Simulation summary

MgBe$_{2}$N$_{2}$ (space group P-3m1) by DFT (PBEsol) => lowest Γ-point phonon frequency excluding acoustic modes (imaginary reported as negative) 323.5 cm⁻¹, lattice thermal conductivity at 300 K, averaged over x, y and z 41.18 W/m-K, in-plane (⊥ c) lattice thermal conductivity at 300 K 47.42 W/m-K, phonon thermal conductivity along the c-axis at 300 K 28.68 W/m-K, average κ$_{L}$ at 300 K (isotopically pure) 43.19 W/m-K
periclase (MgO), shear strain of +3% between the [110] and [001] directions by DFT (PBEsol) => K$_{0}$ 158 GPa [experimental value: unstrained MgO (Fm-3m): bulk modulus 162.8 GPa (298 K, isothermal)]
NaO$_{3}$Br (space group R3m) by HSE06 hybrid DFT => calculated band gap 4.86 eV [experimental value: NaO3Br (P213): optical gap 4.85 eV (single crystal, fundamental absorption, indirect transitions, optical absorption)]
3C-SiC (space group F-43m) by revTPSS => atomic volume 10.3 Å³ per atom [experimental value: volume 10.35 Å³/atom (diffraction)]
LaAlSi (space group P-6m2) by optB88-vdW => average Fermi velocity 4.090 10⁵ m/s
CdZn$_{2}$S$_{3}$ (space group P3m1) by DFT-LDA => atomic volume 20.3 Å³ per atom
half-Heusler MgNiBi by DFT (PBEsol) => unit-cell parameter a 6.177 Å, density ρ 8.228 g cm⁻³, mean NN distance 2.675 Å [experimental value: a = 6.15 Å (C1)]
hexagonal close-packed Zn, external pressure of 20 GPa by WC => mean density of states in a window of roughly ±0.2 eV centred on E$_{F}$ 0.187 states/eV per atom, average Fermi velocity 11.48 10⁵ m/s, Drude plasma energy ħω_p averaged over directions 8.080 eV, in-plane Drude plasma frequency 7.210 eV, Drude ħω_p (c-axis component) 9.587 eV, product of resistivity and electron mean free path, averaged over directions 10.56 10⁻¹⁶ Ω m² [experimental value: Zn (P63/mmc) at ambient pressure: plasma energy 10 eV]